Computed values

1. cubic OsPdAs in F-43m: GGA-PBEsol average DOS within approximately ±0.2 eV of the Fermi level 0.415 states/eV per atom, Fermi-surface average of v<sub>F</sub> 7.464 10⁵ m/s
2. tetragonal CuO (cupric oxide) in P4<sub>2</sub>/mmc: DFT-LDA V/N 10.3 Å^3/atom; vs observed: CuO (C2/c): volume = 10.13 Å³/atom (diffraction)